{"compound": "boron phosphide (BP)", "space_group": "R-3m", "method": "GFN1-xTB (tight binding)", "VRH shear modulus G [GPa]": 125.2, "Young's modulus (Voigt–Reuss–Hill average) [GPa]": 299.1, "elastic tensor component C11 [GPa]": 325.6, "elastic tensor component C12 [GPa]": 73.41, "elastic tensor component C13 [GPa]": 67.16, "elastic tensor component C33 [GPa]": 407.8, "expt.": "BP (F-43m): shear modulus 136 GPa, Young's modulus 324 GPa"}
{"compound": "4H-SiC", "space_group": "P63mc", "method": "LDA", "hole effective mass (harmonic mean over directions) [mₑ]": 0.620, "expt.": "hole mass 1 m_e (4H, density-of-states)"}
{"compound": "perovskite barium zirconium sulfide", "space_group": "Pnma", "system": "biaxially strained by +2% in the (100) plane", "method": "r²SCAN", "remark": "doubtful", "static εr": 32.7, "expt.": "unstrained BaZrS3 (distorted perovskite (GdFeO3 type), Pnma): static permittivity 80 (single crystal, impedance spectroscopy)"}
{"compound": "Al3PAs2", "space_group": "Cmc21", "method": "PET-MAD-S 1.6 (machine-learned potential)", "mean atomic volume [Å^3/atom]": 22.1}
{"compound": "SnSi7C8", "space_group": "Pm", "method": "HSE06@PBE", "computed band gap [eV]": 2.43}
{"compound": "Ti7HfSi8", "space_group": "Pm", "method": "PBE", "remark": "doubtful: it includes the strain energy of another functional's geometry", "formation energy from the elements [eV per atom]": -0.77}
{"compound": "ZnMgNF", "space_group": "P-6m2", "method": "PBEsol", "unit-cell edge length a [angstrom]": 3.510, "c-axis lattice parameter [angstrom]": 4.460, "density [g/cm³]": 4.282, "mean distance to the closest neighbouring atom [angstrom]": 2.027}
{"compound": "Ti4ZrHf3Si8", "space_group": "Pm", "method": "r²SCAN+SOC", "remark": "doubtful: it includes the strain energy of another functional's geometry", "formation energy from the elements [eV per atom]": -0.83}
{"compound": "IrCo", "space_group": "R-3m", "system": "-0.8% biaxial strain in the (0001) plane", "method": "PBEsol", "magnetic moment per atom [μB/atom]": 0.00}
{"compound": "MoNi", "space_group": "P4/mmm", "method": "rSCAN", "mean atomic volume [Å^3/atom]": 12.9}
{"compound": "InK3Cl6", "space_group": "Fm-3m", "system": "pressure: 3 GPa", "method": "PBEsol", "mean atomic volume [Å^3/atom]": 28.0, "expt.": "InK3Cl6 (P21/c) at ambient pressure: volume 27.65 Å³/atom (295 K, diffraction)"}
{"compound": "V2S3Se", "space_group": "P-6m2", "method": "PBE+D3(BJ)", "magnetic moment per atom [μB/atom]": 0.26}
{"compound": "InScYN3", "space_group": "P3m1", "system": "uniaxially strained by -3% along [0001]", "method": "PBEsol", "static εr": 41.9}
{"compound": "NbMnAs2", "space_group": "P-3m1", "system": "biaxially strained by +2% in the (0001) plane", "method": "PBEsol", "mean atomic volume [Å^3/atom]": 16.1}
{"compound": "TiPbO2S", "space_group": "Amm2", "system": "pressure: 8 GPa", "method": "PBE", "computed band gap [eV]": 0.88}
{"compound": "NbScSr2O6", "space_group": "P4/mmm", "method": "PW91", "computed band gap [eV]": 0.71}
{"compound": "cuprite (copper(I) oxide)", "system": "sheared by +3% between the [001] and [110] axes", "method": "PET-OMat-S (machine-learned potential)", "lowest zone-center optical phonon frequency (negative if imaginary) [cm⁻¹]": 40.51}
{"compound": "tetrataenite (FeNi)", "system": "uniaxially strained by +1% along [001]", "method": "PBEsol", "magnetic moment per atom [μB/atom]": 1.59, "expt.": "unstrained Fe0.5Ni0.5 (alloy, Fm-3m): saturation moment per atom 1.65 μB (magnetisation)"}
{"compound": "MnCoAl2", "space_group": "P4/mmm", "system": "-2.4% biaxial strain in the (110) plane", "method": "MACE-MPA-0 (machine-learned potential)", "E_strained − E_unstrained [meV per atom]": 8.754, "half-trace of the in-plane stress tensor (compression negative) [GPa]": -4.699}
{"compound": "MoWO6", "space_group": "Pmn21", "system": "biaxially strained by -1% in the (010) plane", "method": "r²SCAN+rVV10", "hole effective mass (harmonic mean over directions) [mₑ]": 1.726, "E_strained − E_unstrained [meV per atom]": 2.692, "half-trace of the in-plane stress tensor (compression negative) [GPa]": -3.406}
{"compound": "In2CuAg", "space_group": "Pmm2", "system": "pressure: 16 GPa", "method": "LDA", "mean atomic volume [Å^3/atom]": 15.9}
{"compound": "Nb2Ta2ZrN5", "space_group": "R-3m", "method": "PET-OMat-S (machine-learned potential)", "compression modulus [GPa]": 282}
{"compound": "Sn2LaKO6", "space_group": "P4/mmm", "system": "pressure: 7.5 GPa", "method": "WC", "mean atomic volume [Å^3/atom]": 13.1}
{"compound": "KBe2BO3F2", "space_group": "R32", "method": "LDA", "mean atomic volume [Å^3/atom]": 10.8, "expt.": "volume 11.78 Å³/atom (diffraction)"}
{"compound": "ZrTa", "space_group": "Cmmm", "method": "RPBE", "aggregate shear-wave velocity VS [km s⁻¹]": 1.720, "Debye temperature ΘD from the average sound velocity [K]": 211.0}
{"compound": "AuSbS2", "space_group": "P3m1", "system": "pressure: 2 GPa", "method": "PBE", "mean atomic volume [Å^3/atom]": 25.8}
{"compound": "NiMnCl4", "space_group": "Cmmm", "method": "r²SCAN", "magnetic moment per atom [μB/atom]": 0.50}
{"compound": "RePbS2Se2", "space_group": "P3m1", "method": "SevenNet-0 (machine-learned potential)", "remark": "doubtful: it includes the strain energy of another functional's geometry", "formation energy from the elements [eV per atom]": -0.05}
{"compound": "CaH2GeO4", "space_group": "I-42d", "system": "pressure: 6 GPa", "method": "PBEsol", "mean atomic volume [Å^3/atom]": 9.6}
{"compound": "Bi2NiFe", "space_group": "Cmmm", "method": "MACE-MPA-0 (machine-learned potential)", "formation energy from the elements [eV per atom]": 0.28}
{"compound": "Mo2W3Si10", "space_group": "C2/m", "system": "+1% strain along the [001] axis, no transverse cell relaxation", "method": "vdW-DF-C09", "mean density of states in a window of roughly ±0.4 eV centred on EF [states/eV per atom]": 0.121}
{"compound": "Ba2ZnAsBi", "space_group": "Ima2", "method": "MACE-MPA-0 (machine-learned potential)", "formation energy from the elements [eV per atom]": -0.81}